Simulation summary

- eta-Mn3N2 (space group I4/mmm): r2SCAN meta-GGA a-axis length 2.962 Å, lattice constant c 12.05 Å, mass density 6.056 g/cm³, mean NN distance 1.994 Å, shortest N–neighbor distance in the first coordination shell 1.932 Å, maximum first-shell bond length around nitrogen 2.096 Å; vs expt.: a = 2.974, c = 12.126 Å (tetragonal)
- InGaTe (space group P3m1), +2% uniaxial strain along [0001], other dimensions held: r2SCAN meta-GGA calculated energy band gap 0.00 eV
- Be4Zn4S5Se3 (space group R3m): r2SCAN+D3(BJ) (remark: doubtful: it includes the strain energy of another functional's geometry) formation energy from the elements -0.99 eV per atom
- BiO2 (space group C2/c), -2.4% uniaxial strain along [100]: DD-RSH-CAM calculated energy band gap 2.90 eV; vs expt.: unstrained BiO2 (C2/c): optical gap = 2.0 eV (at an unstated temperature)
- layered LiMoO2 (space group R-3m), at 4 GPa: HSE12s average DOS within approximately ±0.2 eV of the Fermi level 0.185 states/eV per atom, average band velocity magnitude at E_F 8.256 10⁵ m/s
- InGeSbS (space group P3m1): r2SCAN+rVV10 hole eff. mass (directional harmonic avg.) 0.254 m₀
- ordered SnS1.5Te0.5 (space group Pm): r2SCAN+D3(BJ) mean first-shell distance ⟨R⟩ for the Sn site 2.628 Å
- WC-type RuB: SCAN mean atomic volume 9.9 Å³/atom
- ScIn2YN4 (space group C2/m): DFT (PBEsol) lowest Γ-point phonon frequency excluding acoustic modes (imaginary reported as negative) 118.5 cm⁻¹, mean electronic dielectric constant ε_∞ 9.009, static refractive index n(0) averaged over directions 3.001
- Ba2ScHfO6 (space group Fm-3m): SevenNet-l3i5 (machine-learned potential) mean atomic volume 14.9 Å³/atom
- IrPt2Al3 (space group Cmmm): DFT (PBEsol) lowest Γ-point phonon frequency excluding acoustic modes (imaginary reported as negative) -40.37 cm⁻¹
- SrPt3Ga4 (space group P4/mmm): PET-OMAD-S (machine-learned potential) bulk modulus B_0 103 GPa
- W3Cu (space group Pm-3n): r2SCAN meta-GGA mean atomic volume 14.9 Å³/atom
- W5Nb3 (space group Pm): r2SCAN meta-GGA dimensionless electron–phonon coupling λ_el-ph 0.632, conduction-electron mean free path at 300 K 3.108 nm
- Sc2AsPS8 (space group P1): HSE06+D3(BJ) mean atomic volume 21.1 Å³/atom
- Ni2Al (space group Cmc2_1), at 10 GPa: r2SCAN meta-GGA lowest Γ-point phonon frequency excluding acoustic modes (imaginary reported as negative) 81.83 cm⁻¹
- VWSe2Te2 (space group P-6m2): PBEsol+DMFT largest paramagnetic-state d-shell local moment at long times 0.783 μ_B, maximum instantaneous local moment of a d shell 2.014 μ_B, ratio of the quasiparticle effective mass to the band mass 1.686
- ZnTi2Mo (space group P4/mmm): HSE06 hybrid DFT calculated energy band gap 0.00 eV
- GaAlB2N4 (space group Amm2), -0.8% biaxial strain in the (001) plane: PET-OMAD-S (machine-learned potential) mean atomic volume 8.1 Å³/atom
- MgYNiCu (space group F-43m): MACE-MPA-0 (machine-learned potential) mean atomic volume 18.0 Å³/atom
- ScMoN3 (space group Ama2): DFT-LDA calculated energy band gap 0.68 eV
- Ti2AuB2 (space group Cmmm): HSE06 hybrid DFT (remark: doubtful: it includes the strain energy of another functional's geometry) formation energy from the elements -0.81 eV per atom
- MnGa (space group Cmcm), +3.6% shear strain between [100] and [010]: TM net spin moment 1.52 μB per atom
- ScGeSe3 (space group Cmc2_1), +1% biaxial strain in the (010) plane: rVV10 average DOS within approximately ±0.2 eV of the Fermi level 0.340 states/eV per atom, ΔE vs. the undeformed cell 1.511 meV per atom, direction-averaged in-plane stress σ_ip (positive for tension) 0.960 GPa